DFT results

| crystal | symmetry | case | expt. | method | remark | result |
|---|---|---|---|---|---|---|
| β-Si3N4 | - | +1.6% (0001) biaxial strain, out-of-plane dimension fixed | - | GFN1-xTB (tight binding) | - | energy relative to the unstrained cell 8.421 meV/atom; mean in-plane stress, positive in tension 7.190 GPa |
| TaWTe4 | - | sheet | - | PBEsol | - | density of states within about 0.2 eV of the Fermi level 0.658 states/eV per atom |
| calcite-type GaBO3 | - | - | - | HSE06@PBE | - | theoretical smallest direct gap 6.046 eV |
| wurtzite MgO | P63mc | - | MgO (Fm-3m): volume = 9.28 Å³/atom (77 K, diffraction) | PBEsol | - | volume 11.8 Å³ per atom |
| ordered Hf0.25Ti0.75Si | Pm | -0.75% biaxial strain parallel to (001) | - | PBE | - | lattice constant a 5.041 Å; lattice constant b 3.653 Å; lattice constant c 6.686 Å; density 5.860 g/cm³; mean distance to the nearest neighbour 2.501 Å; shortest distance from Ti to its first shell of neighbours 2.562 Å |
| Ca2FeF6 | Cmce | - | - | PBE+U | - | theoretical gap between filled and empty bands at the mesh's k-points, which can be wider than the band gap (0 if under 0.1 eV) 4.12 eV |
| ordered Mg0.5Hg0.5Se0.5Te0.5 | Pmm2 | - | - | PET-OMat-S (machine-learned potential) | - | volume 32.1 Å³ per atom |
| In6P5As | C222 | -0.8% biaxial strain parallel to (001) | - | PET-MAD-S 1.6 (machine-learned potential) | - | energy relative to the unstrained cell 0.835 meV/atom; mean in-plane stress, positive in tension -0.639 GPa |
| cesium copper indium bromide Cs2CuInBr6 | I4/mmm | +0.75% biaxial strain parallel to (110) | - | PBE | doubtful | hole mass (harmonic mean over directions) 0.996 m_e |
| CuCoNi intermetallic | I4mm | - | - | PET-OMat-S (machine-learned potential) | - | formation energy 0.06 eV per atom |
| ZrSiO4 | R-3m | P = 2 GPa | ZrSiO4 (phase not stated) at ambient pressure: band gap = 6.5 eV | WC | - | theoretical band gap 4.16 eV |
| tin copper oxide Sn2CuO3 | Cmm2 | - | - | LDA | - | theoretical band gap 0.00 eV |